DFT results

4H-SnS2 | DFT-HSE06 | theoretical widest gap near the Fermi level: 1.955 eV | theoretical gap between filled and empty levels: 1.955 eV [lab value: band gap = 2.22 eV (4-layer polytype, optical absorption)]
ZrSn3Se8 (P-3m1), I substituting for Se (next to 3 Sn), 12.5% I | r2SCAN+D3(BJ) | theoretical widest gap near the Fermi level: 0.539 eV | theoretical gap between filled and empty levels: 0.000 eV
LaYNb2O8 (C2) | HSE06@PBE | theoretical widest gap near the Fermi level: 5.714 eV | theoretical gap between filled and empty levels: 5.714 eV
Cu2SrO2 (No. 70), point defect Ba_Sr, 1 out of 6 | LAK | theoretical widest gap near the Fermi level: 2.201 eV | theoretical gap between filled and empty levels: 2.201 eV [lab value: undoped Cu2SrO2 (I41/amd): band gap = 3.3 eV (298 K)]
HfSSe (P21/m), Cl substituting for S, 1 in 8 | r2SCAN+rVV10 | theoretical widest gap near the Fermi level: 1.122 eV | theoretical gap between filled and empty levels: 0.000 eV
rock-salt RbBr (Fm-3m), neutral Rb vacancy, 32-atom cell | DFT-PBEsol | theoretical widest gap near the Fermi level: 4.311 eV | theoretical gap between filled and empty levels: 0.000 eV [lab value: undoped RbBr (rocksalt, Fm-3m): band gap = 7.4 eV]
ordered Sc0.25Al0.75N (No. 221), point defect Si_N (next to 6 Al), 1 out of 16 | DFT-PBE | theoretical widest gap near the Fermi level: 0.905 eV | theoretical gap between filled and empty levels: 0.181 eV
ordered In0.375Al0.625P (No. 8), point defect Ga_Al (site 4 of 5), 1 out of 10 | HSE06@PBE | theoretical widest gap near the Fermi level: 2.170 eV | theoretical gap between filled and empty levels: 2.170 eV
ordered Sc0.75Al0.25N (No. 139), point defect H_i^{0}, 32 atoms/cell | mBJ | theoretical widest gap near the Fermi level: 1.344 eV | theoretical gap between filled and empty levels: 0.000 eV
MoSTe (No. 160) | rVV10 | theoretical widest gap near the Fermi level: 0.453 eV | theoretical gap between filled and empty levels: 0.453 eV
6H-SiC (No. 186), point defect Al_Si (site 2 of 3), 1 out of 24 | DFT-PBE | theoretical widest gap near the Fermi level: 1.859 eV | theoretical gap between filled and empty levels: 0.000 eV [lab value: undoped SiC (6H, P63mc): band gap = 3.02 eV (low temperature)]
HfZr3O8 (I-42m) | HSEsol | theoretical widest gap near the Fermi level: 5.802 eV | theoretical gap between filled and empty levels: 5.802 eV
BiInSe3, neutral Se vacancy (next to 1 Bi and 2 In) in a sheet, 20-atom cell | PBE+D3(BJ) | theoretical widest gap near the Fermi level: 0.332 eV | theoretical gap between filled and empty levels: 0.000 eV
ordered In0.5Ga0.5N (No. 156), point defect V_N^{0} (next to 1 Ga and 3 In), 36 atoms/cell | DFT-PBE | theoretical widest gap near the Fermi level: 0.991 eV | theoretical gap between filled and empty levels: 0.000 eV [lab value: In0.5Ga0.5N (alloy, wurtzite, P63mc): band gap = 1.75 eV (film, 295 K, optical absorption)]
AuRbSe (No. 63), point defect V_Rb^{0}, (001)-oriented, in-plane biaxial strain of +1.5%, supercell size 24 atoms | DFT-HSE06 | theoretical widest gap near the Fermi level: 2.639 eV | theoretical gap between filled and empty levels: 0.000 eV
GeAsSe, ultrathin sheet | DFT-r2SCAN | theoretical widest gap near the Fermi level: 2.210 eV | theoretical gap between filled and empty levels: 2.210 eV